Simulation summary

Compound & Space group & System & Theory & Remark & Result & measured \\
\hline
Hf6C5 & C2/m & - & PBEsol & - & theoretical band gap 0.00 eV & - \\
ordered Ge0.5Si0.5O2 & Cc & -2.4% biaxial strain in the (001) plane, other dimensions held & PBE & - & energy relative to the unstrained cell 5.083 meV/atom; mean in-plane stress, positive in tension -1.815 GPa & - \\
aluminum antimonide & P-6m2 & - & rSCAN & doubtful: it includes the strain energy of another functional's geometry & energy of formation 0.39 eV/atom & AlSb (F-43m): formation enthalpy = -50.2 kJ/mol \\
SiO2 & Ama2 & +2% biaxial strain in the (100) plane & MACE-MPA-0 (machine-learned potential) & - & volume 16.5 Å³/atom & unstrained SiO2 (P3121): volume = 12.58 Å³/atom (diffraction) \\
heterosite ferric phosphate & - & - & r²SCAN & not the ground state & density 3.789 g/cm³; mean distance to the nearest neighbour 1.593 Å; lattice constant a 8.657 Å; lattice constant b 6.471 Å; lattice constant c 4.719 Å; mean distance from the Fe site to its 6 nearest neighbours 2.044 Å & density = 3.69 g/cm³ (η, crystal structure), a = 9.814, b = 5.789, c = 4.782 Å (diffraction, on the paper's own axes) \\
molybdenum dioxide & P42/mnm & on the lattice of PbO2 & LDA & - & density of states within about 0.2 eV of the Fermi level 0.443 states/eV per atom; spin polarisation near the Fermi level 73.44 %; largest spin moment on one atom 1.296 μB & - \\
Hf3ZrO8 & P-42m & -3% uniaxial strain along [001], other dimensions held & PBEsol & - & theoretical smallest direct gap 4.143 eV & - \\
HfZrO4 & P-4m2 & +0.5% biaxial strain in the (001) plane & GW (G0W0 from LDA) & - & theoretical smallest direct gap 6.128 eV & - \\
Fe11ReY & Imm2 & - & PBE & - & lattice constant a 4.675 Å; lattice constant b 8.412 Å; lattice constant c 8.518 Å & - \\
ZrGeSi2O8 & C2 & C2 order with 100% unlike pairs & PBEsol & - & volume 17.1 Å³/atom & - \\
Fe4LaSb12 & Im-3 & +2.25% biaxial strain in the (111) plane, other dimensions held & PBE & - & net moment 0.06 μB/atom & - \\
zinc-blende ZnS & F-43m & +1% biaxial strain in the (111) plane & PBE & - & lowest optical phonon at the zone centre (negative if imaginary) 251.6 cm⁻¹; mean electronic relative permittivity 5.940; long-wavelength refractive index (mean over directions) 2.437 & unstrained ZnS (cubic, F-43m): refractive index = 2.35 (at 633 nm, bulk); unstrained ZnS (zincblende, F-43m): electronic permittivity = 5.07 \\
Hf3N2O3 & Cmcm & - & r²SCAN & - & hole mass (harmonic mean over directions) 0.989 m_e & - \\
tantalum disulfide & - & freestanding sheet, +1% biaxial strain in its plane & PBEsol & without LO-TO splitting & top optical phonon 391 cm-1 & - \\
Sc4In3N7 & R-3m & R-3m order with 14% unlike pairs & PET-MAD-S 1.6 (machine-learned potential) & - & volume 11.8 Å³/atom & - \\
V4LuP2 & P42/mnm & - & PBE & - & largest spin moment on one atom 0.000 μB & - \\